DFT results

Task: estimate the DFT-PBEsol result for the (10-10) surface of NbTi2N3 [P-3m1] (film thickness 7.8 Å).
Answer: density of states within about 0.2 eV of the Fermi level 0.532 states/eV per atom

Q: What does DFT-HSE06 give for the point defect Sn_Ga in a sheet of AlGaO3 (1 of 7 replaced) (remark: doubtful)?
A: The electron affinity is 7.19 eV.

Q: What does DFT-PBE give for the (100) surface of Ga2InAs3 [I-4m2] (film thickness 8.3 Å)?
A: The electron affinity is 3.99 eV.

Q: What does PBE+D4 give for Au [Fm-3m]?
A: The density of states within about 0.2 eV of the Fermi level is 0.288 states/eV per atom and the mean Fermi velocity is 13.24 10⁵ m/s.

Task: estimate the DFT-PBEsol result for the (100) surface of GaNi2As [Pmn21] (film thickness 5.2 Å).
Answer: work function 4.75 eV

Task: estimate the SevenNet-l3i5 (machine-learned potential) result for HfTiSi4 [Amm2].
Answer: volume 15.3 Å³ per atom

Q: What does DFT-PBE give for tantalum(V) oxide [Pmmn]?
A: The volume is 14.2 Å³ per atom.
In experiments on Ta2O5 (Pmmm), the volume is 12.73 Å³/atom (diffraction).

Q: What does MACE-MPA-0 (machine-learned potential) give for LiBiO3 [R-3]?
A: The energy of formation is -1.34 eV per atom.